First-principles data

With r2SCAN, we obtain for orthorhombic Li2Al2SeS3 (space group Amm2) (ordered, space group P1, 50% unlike pairs) a volume per atom of 20.6 Å³ per atom. In the lab, C6H2Cl4 (P21/c) shows a volume of 16.13 Å³/atom (295 K, diffraction). With rVV10, we obtain for monoclinic C6H2Cl4 (space group P2_1/c) a volume per atom of 15.5 Å³ per atom. Calculations on W5Ta (space group P4/mmm) (-2% biaxial strain in the (001) plane) with SG4 yield a volume per atom of 15.7 Å³ per atom. With PBEsol, we obtain for rhombohedral indium gallium arsenide In4GaAs5 (space group R-3m) a volume per atom of 21.8 Å³ per atom. As measured, C7H3F2N (P21/m) has a volume of 11.80 Å³/atom (172 K, diffraction). With PET-OMat-S+D3(BJ) (machine-learned potential), we obtain for monoclinic C7H3F2N (space group P2_1/m) a volume per atom of 11.8 Å³ per atom. Experimentally, unstrained GeO2 (P42/mnm) has a volume of 9.26 Å³/atom (diffraction). With PBEsol, we obtain for GeO2 (space group C2/m) (+0.5% uniaxial strain along [001]) a volume per atom of 21.5 Å³ per atom. Calculations on rhombohedral chromium molybdenum silicide Cr3Mo3Si2 (space group R-3) with CHGNet 0.3.0 (machine-learned potential) yield a volume per atom of 13.4 Å³ per atom. Experimentally, unstrained Ta3Au (Pm-3n) has a volume of 17.78 Å³/atom (diffraction). With CHGNet 0.3.0 (machine-learned potential), we obtain for A15 Ta3Au (-1.2% uniaxial strain parallel to [110]) a volume per atom of 18.0 Å³ per atom. Calculations on V2SiGe (space group Pmmm) with PBEsol yield a volume per atom of 13.3 Å³ per atom. With r2SCAN, we obtain for La3ScPt4 (space group P4/mmm) a volume per atom of 22.6 Å³ per atom. In the lab, C6Cl2N4S2 (P21/c) at ambient pressure shows a volume of 15.53 Å³/atom (293 K, diffraction). With HSE06+D3, we obtain for monoclinic C6Cl2N4S2 (space group P2_1/c) (P = 4 GPa) a volume per atom of 13.3 Å³ per atom. With PET-OMAD-S (machine-learned potential), we obtain for InB2N2P (space group P3m1) a volume per atom of 11.0 Å³ per atom. Calculations on hexagonal Zr4SnC2Se (space group P-6m2) (under biaxial strain of -1.5% in the (0001) plane) with r2SCAN yield a volume per atom of 17.0 Å³ per atom. With r2SCAN, we obtain for orthorhombic vanadium nickel aluminum boride V2NiAl2B2 (space group Cmmm) (under biaxial strain of -1% in the (001) plane) a volume per atom of 10.5 Å³ per atom. Calculations on tetragonal intermetallic Mn3Fe3PtCo (space group P4mm) with PBEsol (remark: doubtful) yield a volume per atom of 11.1 Å³ per atom. Calculations on trigonal Ga6P2AsSb3 (space group P3m1) (under biaxial strain of -1% in the (0001) plane) with HSE06 yield a volume per atom of 24.5 Å³ per atom. Calculations on Ca3Ni8Cd (space group R3m) (at 5 GPa) with r2SCAN yield a volume per atom of 14.0 Å³ per atom. With PET-OMat-S+D3(BJ) (machine-learned potential), we obtain for monoclinic rubidium gold copper telluride Rb2AuCuTe2 (space group C2/m) a volume per atom of 37.3 Å³ per atom. Calculations on tetragonal Mg4NiSTe4 (space group I-4) with PBEsol yield a volume per atom of 29.1 Å³ per atom. With SevenNet-l3i5 (machine-learned potential), we obtain for rhombohedral Ge5SSe3Te (space group R3m) (ordered, space group R3m, 21% unlike pairs) a volume per atom of 24.5 Å³ per atom. Calculations on orthorhombic Sc8BiSbTe6 (space group Fmm2) with SevenNet-0 (machine-learned potential) yield a volume per atom of 25.9 Å³ per atom. In experiments on unstrained In6S7 (P21/m), the volume is 22.86 Å³/atom (diffraction). With PET-OMat-S (machine-learned potential), we obtain for monoclinic indium sulfide In6S7 (space group P2_1/m) (under biaxial strain of -0.75% in the (010) plane) a volume per atom of 23.9 Å³ per atom. Calculations on tetragonal Zr4Mn2Ir4NiPtAl4 (space group I-42m) with PBEsol yield a volume per atom of 15.0 Å³ per atom. Calculations on orthorhombic indium gallium aluminum nitride In2GaAlN4 (space group Amm2) (-0.5% uniaxial strain parallel to [100]) with PBEsol yield a volume per atom of 13.0 Å³ per atom. When unstrained CoB (Pnma) is measured, the volume is 7.86 Å³/atom (diffraction). Calculations on tetragonal cobalt boride CoB (space group I4_1/amd) (under biaxial strain of +0.5% in the (001) plane) with HSE06 yield a volume per atom of 7.6 Å³ per atom. Calculations on MgMnCl4 (space group P2/m) with LDA yield a volume per atom of 20.6 Å³ per atom. Calculations on orthorhombic intermetallic HfSc2Pt2Ag3 (space group Amm2) (P = 10 GPa) with PBEsol yield a volume per atom of 17.1 Å³ per atom. Calculations on Zr3Ru4Ge4 (space group Immm) with r2SCAN yield a volume per atom of 16.5 Å³ per atom. With PBEsol, we obtain for tetragonal intermetallic Ti4CrMoPt2 (space group P4/mmm) a volume per atom of 14.8 Å³ per atom. With AM05, we obtain for monoclinic cesium aluminum telluride CsAlTe2 (space group C2/c) a volume per atom of 42.4 Å³ per atom. Calculations on Cu4I3Cl (space group P-43m) (-0.5% biaxial strain in the (001) plane) with PBEsol yield a volume per atom of 24.2 Å³ per atom. With SevenNet-0 (machine-learned potential), we obtain for orthorhombic intermetallic VPd2Au (space group Cmcm) (remark: not the ground state) a volume per atom of 15.6 Å³ per atom.